DFT results

compound  space group  method  mean atomic volume [Å^3/atom]  measured
Cr4Mg2SeS7  No. 160  DFT-r2SCAN  19.2  -
CaCO3  Pna21  DFT-r2SCAN  12.0  CaCO3 (R-3c): volume = 12.14 Å³/atom (diffraction)
Zr2O3Se  No. 11  DFT-r2SCAN  14.9  -
ZrCCl8  No. 2  r2SCAN+rVV10  26.5  -
NiPO4  No. 15  DFT-r2SCAN  9.9  -
Al3Ni2La5  No. 63  DFT-r2SCAN  25.7  -
SnHfY  No. 62  DFT-r2SCAN  25.8  -
SnBa2  No. 225  DFT-r2SCAN  49.8  -
ScSi3  No. 221  DFT-PBE  15.6  -
LiOH·H2O  No. 36  optB86b-vdW  7.7  LiH3O2 (C2/m): volume = 7.59 Å³/atom (diffraction)
TiFeAl  Ama2  DFT-r2SCAN  14.3  -
MoBaSi2O6  No. 87  r2SCAN+U  15.1  -
InTlS2  No. 152  r2SCANh  29.9  InTlS2 (P63/mmc): volume = 23.43 Å³/atom (diffraction)
AlNiGd  No. 189  DFT-r2SCAN  18.3  -
BaFeS2O8  No. 148  r2SCAN+U  12.9  -
FeCoF7  No. 74  DFT-r2SCAN  13.6  -
AlZn2CuS4  No. 82  DFT-PBE  19.5  -
Tl2GeTe5  No. 127  r2SCAN+rVV10  32.3  -
KRa2Nb3O10  Pm  DFT-HSE06  15.2  -
GaAuHf  No. 187  DFT-PBE  18.2  -
MgTlBr3  No. 62  r2SCAN+rVV10  28.5  -
Os2GdSi2B  No. 123  DFT-PBE  15.2  -
Y2CuTe3Cl  P3m1  DFT-r2SCAN  30.1  -
Ir3BaAs2  No. 191  DFT-r2SCAN  18.6  -